Simulation summary

- Fe2Pt5Zn (I4/mmm), no spin: HSE12 theoretical E_gap 0.00 eV
- Ru6Al5Sn (No. 65): DFT (PBEsol) atomic volume 13.7 A^3/atom
- NdOI (P4/nmm): LDA+U theoretical E_gap 2.67 eV
- GaAlNSb (Pm): HSE06 hybrid DFT (remark: doubtful: it includes the strain energy of another functional's geometry) energy relative to the Pmc21 ordering 23.33 meV atom⁻¹
- Y3Ni4Ge4 (Immm): HISS atomic volume 16.5 A^3/atom
- C29H23OP (No. 9), under an applied pressure of 0.5 GPa: r²SCAN+D3(BJ) atomic volume 9.5 A^3/atom; vs experiment: C29H23OP (Cc) at ambient pressure: volume 10.57 Å³/atom (273 K, diffraction)
- Sn2SeSO10 (No. 5), under an applied pressure of 1.5 GPa: HSE06 hybrid DFT theoretical minimum direct band gap 4.387 eV
- BaPdCl6 (No. 166): rev-vdW-DF2 atomic volume 25.3 A^3/atom
- TaRu3O8 (No. 148): SevenNet-0 (machine-learned potential) K_0 250 GPa
- ScSe3 (No. 63), uniaxial strain ε = +2.4% along [010]: SOGGA DOS within ~0.2 eV of E_F 0.189 states/eV per atom
- Cu2CoI4 (Fmm2): r2SCAN meta-GGA heat of formation -0.40 eV per atom
- PdCo3SiGe3 (Cm), -2.4% biaxial strain in the (100) plane, other dimensions held: HISS DOS within ~0.2 eV of E_F 0.202 states/eV per atom, E_strain 20.12 meV atom⁻¹, mean in-plane stress σ_∥ (positive = tensile) -11.08 GPa
- WPd2Se6 (No. 12): r²SCAN+rVV10 mean W-site bond distance (CN = 6) 2.527 angstrom
- Sn4HfS4Se6 (No. 156): r²SCAN+D3(BJ) heat of formation -0.73 eV per atom
- ScIn3C3 (No. 194): r2SCAN meta-GGA theoretical minimum direct band gap 0.616 eV
- Fe3As (Pm-3m): r2SCAN meta-GGA theoretical E_gap 0.00 eV
- Cd2OSe (No. 122), under an applied pressure of 8 GPa: HSE06 hybrid DFT theoretical minimum direct band gap 0.999 eV
- B8 AlAs, under biaxial strain of +1% in the (0001) plane: CHGNet 0.3.0 (machine-learned potential) atomic volume 18.8 A^3/atom; vs experiment: unstrained AlAs (F-43m): volume 22.67 Å³/atom (diffraction)
- WReSeS3, atomically thin sheet, uniaxial Δa/a_0 = -1%, with a the shortest lattice vector: r2SCAN meta-GGA lateral strain ε_lat (in-plane) 0.235 %
- BeAg2TiTe4 (No. 40): r2SCAN meta-GGA atomic volume 29.0 A^3/atom
- Heusler MnCo2Si (No. 225): SCAN theoretical E_gap 0.00 eV; vs experiment: band gap 0 eV (full-Heusler, metallic, no gap)
- Mg4PdZn2 (No. 166): HISS theoretical E_gap 0.00 eV
- CaSb2RuO6 (No. 146): HSE06 hybrid DFT (remark: doubtful) atomic volume 15.5 A^3/atom
- InAl3Sb2As2 (No. 160): HSE06 hybrid DFT theoretical minimum direct band gap 0.337 eV